Computed values

## KCrO₂ (space group P6₃/mmc), (112̄0) surface, 4.6 Å thick layer
hybrid DFT (HSE06) results
remark: not the ground state
conduction band minimum below the vacuum level: 1.17 eV

## VPd₂Cu (space group P4/mmm), (110) surface, 3.8 Å thick layer
DFT (r2SCAN) results
magnetic moment: 0.64 Bohr magnetons per atom

## HfGeO₄ (space group I4₁/a), (101) surface, 8.8 Å thick layer
r2SCAN+rVV10 results
ionisation energy: 6.46 eV

## Ca₂Au₂Zn (space group P4/mbm), (100) surface, 3.7 Å thick layer
DFT (r2SCAN) results
mean nearest-neighbour (NN) spacing: 2.686 Å
film thickness (nucleus to nucleus): 2.660 Å
shortest interatomic contact: 2.541 Å

## ordered Cd₀.₅Hg₀.₅Se (space group Cm), (010) surface, 8.7 Å thick layer
DFT (PBEsol) results
surface energy γ: 0.26 J m⁻²

## VMnFeGa (space group F-43m), (110) surface, 6.0 Å film
DFT (r2SCAN) results
remark: doubtful
average DOS within approximately ±0.2 eV of the Fermi level: 0.515 states/eV per atom
electron spin polarization in an energy window around E_F: -25.49 %
maximum local spin moment: 3.939 μ_B

## La₅Al₂Sn (space group I4/mcm), neutral La-site vacancy (V_La) (14-fold site), 32-atom host supercell, chemical potentials taken from the elemental phases
DFT (PBEsol) results
formation enthalpy: 1.98 eV

## Rb₃WO₃F₃ (space group R3), O-site H (H_O), sublattice concentration 1/9
hybrid DFT (HSE06) results
a: 6.527 Å
unit-cell edge length c: 15.80 Å
average distance from the impurity site to its closest neighbour: 1.769 Å
lattice volume change on a per-atom basis: -0.314 %

## In₄AlP₂Sb₃ (space group Imm2), (010) surface, 4.4 Å thick layer
DFT (PBEsol) results
ionisation energy: 4.53 eV

## Pb₅SSe₂Te₂ (space group Immm), (010) surface, 9.3 Å thick layer
hybrid DFT (HSE06) results
calculated lowest direct band-gap energy E_dir: 1.036 eV

## Hf₃Ti₉Ga₄N₂ (space group Fmmm)
DFT (r2SCAN) results
average Hf nearest-neighbor distance: 2.387 Å

## LaN₂ (space group Fm3̄m)
DFT (r2SCAN) results
average DOS within approximately ±0.2 eV of the Fermi level: 1.393 states/eV per atom
average band velocity magnitude at E_F: 3.020 10⁵ m/s

## MgCd₂S₂Se (space group Cm)
DFT (PBEsol) results
calculated electronic band gap: 1.48 eV

## CaMgNi₂In₄ (space group Amm2), Ca-site Zr (Zr_Ca), sublattice concentration 1/4
hybrid DFT (HSE06) results
substitution energy: 0.42 eV

## BaSrCu₂Ge₆ (space group Amm2)
DFT-LDA results
volume per atom: 19.5 A^3/atom

## InAl₅Sb₆ (space group P3m1), neutral Al-site vacancy (V_Al) (site 1 of 5), 48 atoms per supercell
AM05 results
remark: doubtful
total spin moment m_s of the cell: 0.915 μ_B

## tiemannite (HgSe)
hybrid DFT (HSE06) results
volume per atom: 29.6 A^3/atom
measured: volume = 27.98 Å³/atom (diffraction)

## In₆AlPAs₆ (space group Imm2), As-site Si (Si_As) (site 3 of 3), sublattice concentration 1/12
r2SCANh results
calculated energy of the lowest unoccupied state relative to the highest occupied state: 0.000 eV

## AgGa₇ (space group Fm3̄m), neutral interstitial C (Cᵢ), gallium-rich, 32 atoms/cell
SOGGA results
remark: doubtful: it includes the strain energy of another functional's geometry
formation enthalpy: 2.48 eV

## RuIr8 (space group I4/mmm), (110) surface, 17.2 Å film
HISS results
WF: 5.85 eV

## PdSeI₂ (space group P1̄)
DFT (r2SCAN) results
remark: doubtful: it includes the strain energy of another functional's geometry
formation energy from the elements: -0.31 eV atom⁻¹

## Pt₂Ag₃ (space group I4/mmm)
HISS results
calculated electronic band gap: 0.00 eV

## Cu₃Ga₃SiSe₈ (space group P4̄), Cu-site Mn (Mn_Cu) (site 2 of 2), sublattice concentration 1/6
BEEF-vdW results
remark: doubtful: the moment doesn't fit the electron count, so bands are partly filled on this k-mesh
total spin moment m_s of the cell: 4.217 μ_B
maximum local spin moment: 3.871 μ_B

## CdZn₃S₂Te₂ (space group P3m1), (112̄0) surface, 4.1 Å thick layer
MGGAC results
calculated lowest direct band-gap energy E_dir: 3.396 eV